Computed values

| Compound | Symmetry | System | Method | Remark | Result | experiment |
|---|---|---|---|---|---|---|
| MoHfSi | P3m1 | - | PET-OMAD-S (machine-learned potential) | - | Hill-averaged shear modulus GH 38.24 GPa; isotropic Young's modulus in the Voigt–Reuss–Hill (VRH) scheme 105.6 GPa; elastic modulus C11 197.3 GPa; elastic modulus C12 88.67 GPa; elastic modulus C13 144.1 GPa; elastic modulus C33 212.0 GPa | - |
| Nb3Au | Pm-3n | - | revPBE | - | calculated band-gap energy 0.0 eV | band gap = 0 eV (A15, a metal, no gap) |
| NbTiCAs | P4/mmm | - | GGA-PBEsol | - | N(E) within ~0.2 eV of EF 0.541 states/eV per atom; average electron speed at the Fermi level 5.514 10⁵ m/s; Hill-averaged shear modulus GH 108.6 GPa; isotropic Young's modulus in the Voigt–Reuss–Hill (VRH) scheme 274.6 GPa; elastic modulus C11 352.1 GPa; elastic modulus C12 174.6 GPa | - |
| 4H hexagonal Ag | - | P = 5 GPa | GGA-PBEsol | - | average volume per atom 16 Å³/atom | Ag (P63/mmc) at ambient pressure: volume = 18.04 Å³/atom (diffraction) |
| GaBAsSb | R3m | - | PBEsol+SOC | - | harmonic mean of the directional hole effective masses 0.130 mₑ | - |
| LuTlS2 | R-3m | - | GGA-PBEsol | without LO-TO splitting | top zone-centre optical mode 277 cm^-1 | - |
| CuAu-ordered Ga0.5Al0.5N | - | (001) in-plane biaxial strain of +1.6% | LAK | - | calculated band-gap energy 3.6 eV | - |
| ZnSiN2 | R-3m | +3% uniaxial strain along [1-100], other dimensions held | GGA-PBEsol | - | calculated band-gap energy 1.9 eV | - |